CaVAs2O7 [P2_1/c]; r2SCAN+U; average volume per atom 13.9 Å³ per atom
TlInThCl6 [P-31c]; r2SCAN+rVV10; average volume per atom 34.4 Å³ per atom
BaLa2Ru [R3m]; r2SCAN meta-GGA; average volume per atom 39.2 Å³ per atom
LaPd4In6 [P-6m2]; r2SCAN meta-GGA; average volume per atom 20.9 Å³ per atom
Cs2RbHgH5 [I4/mcm]; r2SCAN meta-GGA; average volume per atom 24.0 Å³ per atom
Y2Zn5Sn [Cmcm]; r2SCAN meta-GGA; average volume per atom 19.4 Å³ per atom
SrOsTeO6 [P312]; r2SCAN meta-GGA; average volume per atom 14.4 Å³ per atom
LiSr2Pt2Al [Ibam]; r2SCAN meta-GGA; average volume per atom 23.1 Å³ per atom
TmPd2Si [Pnma]; r2SCAN meta-GGA; average volume per atom 17.0 Å³ per atom
Y3MgPd2CuAl2 [Amm2]; r2SCAN meta-GGA; average volume per atom 20.2 Å³ per atom
Nb4C2PS [P-6m2]; r2SCAN meta-GGA; average volume per atom 13.7 Å³ per atom
TiV4Mo5 [P4/mmm]; r2SCAN meta-GGA; average volume per atom 14.6 Å³ per atom
Sc5TiIr6 [Immm]; r2SCAN meta-GGA; average volume per atom 16.3 Å³ per atom
CaNiAl4 [Pmma]; r2SCAN meta-GGA; average volume per atom 17.4 Å³ per atom
NaTl2Al3F12 [R-3m]; r2SCAN meta-GGA; average volume per atom 13.8 Å³ per atom
Cu2MgV2O8 [C2/m]; r2SCAN+U; average volume per atom 11.2 Å³ per atom [lab value: Cu2MgV2O8 (P21/c): volume 11.92 Å³/atom (diffraction)]